ordered Mg₀.₇₅Cd₀.₁₂₅Zn₀.₁₂₅O (P4/mmm) (+1% uniaxial strain parallel to [001]) was studied in SevenNet-l3i5 (machine-learned potential), where its total energy per atom referenced to zero strain equals 0.584 meV per atom and its tension-positive uniaxial stress equals 1.771 GPa.

Within MACE-MPA-0 (machine-learned potential), HfZrTaO6 (P-3m1) (P-3m1 order with 33% unlike pairs) is found to have a compression modulus of 262 GPa.

Within PBEsol, platinum palladium silicide (PtPdSi₂) (Pmn2₁) (-1% uniaxial strain parallel to [100]) is found to have an electronic density of states near the Fermi level (within about 0.2 eV) of 0.264 states/eV per atom, a total energy per atom referenced to zero strain of 0.643 meV per atom and a tension-positive uniaxial stress of -1.101 GPa.

Ti2TaNbRu4 (P4/mmm) was studied in WC (remark: doubtful), where its electronic density of states near the Fermi level (within about 0.2 eV) equals 0.870 states/eV per atom.

Within PET-OMat-S (machine-learned potential), aluminum vanadium carbide (AlVC₂) (P3m1) (-1% isotropic strain within the (0001) plane) is found to have a V/N of 11.2 Å3/atom.

tantalum tungsten nitride (TaWN₂) (P-6) was studied in optB88-vdW, where its electronic density of states near the Fermi level (within about 0.4 eV) equals 0.470 states/eV per atom.

ordered Cd₀.₅Zn₀.₅Se₀.₅Te₀.₅ (Pmm2) (-2.4% isotropic strain within the (100) plane) was studied in PBEsol, where its calculated direct band gap equals 0.665 eV.

Pt₃PdGeSi₃ (Pm) (+2% uniaxial strain parallel to [100]) was studied in PBE, where its calculated band gap equals 0.00 eV.

Experimentally, unstrained NaGe3P3 (Pmc21) has a volume of 22.51 Å³/atom (93 K, diffraction). NaGe3P3 (Pmc21) (-2% biaxial strain in the (001) plane) was studied in PET-OMat-S+D3(BJ) (machine-learned potential), where its V/N equals 21.2 Å3/atom.

Within PBEsol, willemite-II silicon nitride is found to have a lowest zone-center optical phonon frequency (negative if imaginary) of 273.1 1/cm.

Within PBEsol, R8 Si (R-3) is found to have an energy difference ΔE relative to the diamond-type (A4) structure of 115.3 meV per atom.

Ta₂Si₄C₅ (R-3m) was studied in PET-OMat-S (machine-learned potential) (remark: doubtful: it includes the strain energy of another functional's geometry), where its ΔEf equals -0.03 eV per atom.

Within PBE, theta-aluminum oxide (strained +1.12% in shear between [001] and [010]) is found to have a lowest zone-center optical phonon frequency (negative if imaginary) of 188.9 1/cm.

Within HSE06@PBE, ordered W₀.₂₅Mo₀.₇₅S₂ (P-6m2) (+1% isotropic strain within the (0001) plane) is found to have a calculated direct band gap of 2.012 eV.

Within r2SCAN, lanthanum iron aluminum oxide (La₃FeAl₂O₉) (P4/mmm) is found to have an electronic density of states near the Fermi level (within about 0.4 eV) of 0.169 states/eV per atom and a DOS spin polarization near EF of -55.17 %.

Within SCAN, zinc-blende cupric oxide (at 1 gigapascals) (remark: doubtful: it includes the strain energy of another functional's geometry) is found to have a ΔH relative to P63/mmc of -120.8 meV per atom.